Tutton's salt Rb2Ni(SO4)2·6H2O: calculated and measured properties

Volume
- calculated, r2SCAN+U: 10.84 Å³/atom
- calculated, r2SCAN: 10.82 Å³/atom
- measured: 10.93 Å³/atom (293 K, diffraction)